| compound | space group | case | observed | method | remark | result |
|---|---|---|---|---|---|---|
| GeSb$_2$Te$_4$(10$\bar{1}$1) surface | R$\bar{3}$m, no. 166 | d$_{slab}$ = 7.6 Å | - | LDA | - | density of states within about 0.2 eV of the Fermi energy 0.537 states/eV per atom |
| alpha-quartz SiO$_2$(0001) surface | - | d$_{slab}$ = 9.1 Å | SiO2 (phase not stated): electron affinity = 0.9 eV | PBEsol+D3 | - | conduction band minimum below the vacuum level 4.67 eV |
| Zn$_3$S$_2$Te | R3, no. 146 | - | - | HSE06@PBE | - | calculated band gap E$_g$ 2.02 eV |
| Al3B2P2As3 | R3m | - | - | MACE-MPA-0 (machine-learned potential) | - | heat of formation -0.15 eV per atom |
| Pt$_5$CdAs | P4/mmm, no. 123 | - | - | WC | doubtful | density of states within about 0.4 eV of the Fermi energy 0.436 states/eV per atom |
| GeSi$_3$ | R3, no. 146 | Bi substitutional on Ge ($\mathrm{Bi_{Ge}}$) (site 2 of 3), on 1 of 6 sublattice sites | - | SCAN | doubtful: it includes the strain energy of another functional's geometry | ΔE$_{sub}$ 1.72 eV |
| Nb3S4 | P63/m | neutral He interstitial, 28-atom cell, S-rich | - | PBEsol | - | defect formation energy 0.03 eV |
| CuSn$_3$O$_4$ | I4mm, no. 107 | two-dimensional crystal, 1-layer-thick film | - | LDA | - | density of states within about 0.2 eV of the Fermi energy 0.253 states/eV per atom; highest spin magnetic moment among all atomic sites 0.000 Bohr magnetons |
| Na$_2$CO$_3$ | P6$_3$/mmc, no. 194 | - | Na2CO3 (C2/m): volume = 11.52 Å³/atom (diffraction) | r2SCAN | - | V/N 12.0 Å³/atom |
| LiBO2 | I-42d | (110) surface, 7.4 Å film | - | PW91 | - | ionization energy 6.53 eV |
| B2 RuAl | - | - | band gap = 0 eV (metallic, no gap) | PBEsol | - | calculated band gap E$_g$ 0.00 eV |
| In$_2$GaAlO$_6$ | P$\bar{6}$m2, no. 187 | neutral Ga-on-In antisite defect ($\mathrm{Ga_{In}}$), periodic cell with 30 atoms | - | PBE | - | calculated maximum gap around the Fermi energy 1.505 eV; calculated HOMO-LUMO gap 1.505 eV |
| HgSO$_4$ | Pmn2$_1$, no. 31 | two-dimensional crystal, 1-layer-thick film | - | HSE06@PBE | - | ionization energy 8.68 eV |
| Ruddlesden-Popper Ba$_2$SnO$_4$ | I4/mmm, no. 139 | - | a = 4.13, c = 13.27 Å; Ba2SnO4 (I4/mmm): density = 6.4 g/cm³ (nanostructure, experimental, nanocrystalline powder, hydrostatic in toluene) | r2SCAN | - | unit cell dimension a 4.162 Å; cell length c 13.32 Å; volumetric mass density 6.586 g/cm³; mean nearest-neighbour (NN) spacing 2.236 Å; average bond length from Sn to its 6 closest atoms 2.078 Å |
| AuAg$_3$(0001) surface | P6$_3$/mmc, no. 194 | d$_{slab}$ = 9.6 Å | - | PBE | doubtful | density of states within about 0.2 eV of the Fermi energy 0.207 states/eV per atom |
| 21R-SiC | R3m, no. 160 | - | a = 3.073, c = 52.78 Å (21R, 300 K) | PBE | - | unit cell dimension a 3.094 Å; cell length c 53.12 Å |
| C1b MnCoSb | - | Cu substitutional on Co ($\mathrm{Cu_{Co}}$), on 1 of 8 sublattice sites | - | PBEsol | doubtful: the average over energy may be far from the value at the Fermi level itself, and can even change the other way | spin polarisation in the vicinity of the Fermi level 68.70 % |
| Sn$_4$AsS$_2$Cl | Pm, no. 6 | - | - | rev-vdW-DF2 | - | heat of formation -0.49 eV per atom |
| Zn$_4$Te$_3$S | P$\bar{4}$3m, no. 215 | - | - | SevenNet-l3i5 (machine-learned potential) | - | heat of formation -0.52 eV per atom |
| MgNSe$_3$ | R$\bar{3}$, no. 148 | two-dimensional crystal, 1-layer-thick film | - | PET-OMat-S (machine-learned potential) | doubtful: it includes the strain energy of another functional's geometry | heat of formation 0.04 eV per atom |
| Ge2BiSbTe5 | Cm | (010) surface, 9.2 Å film | - | PBE | - | surface energy per unit area 0.17 J/m^2 |
| NaTaO$_3$ | R$\bar{3}$, no. 148 | - | NaTaO3 (orthorhombic perovskite, Pnma): formation enthalpy = -1378 kJ/mol (powder, 298 K, oxide melt solution calorimetry with thermochemical cycle) | PBE | - | heat of formation -2.64 eV per atom |
| rock-salt PbSe | Fm-3m | (001) surface, 12.3 Å film | bulk PbSe (rocksalt, Fm-3m): smallest direct gap = 0.29 eV (300 K, direct) | HSE06 | - | calculated direct band gap 1.354 eV |
| LaRu$_2$P$_2$ | I4/mmm, no. 139 | - | - | PBEsol | - | density of states within about 0.2 eV of the Fermi energy 0.528 states/eV per atom |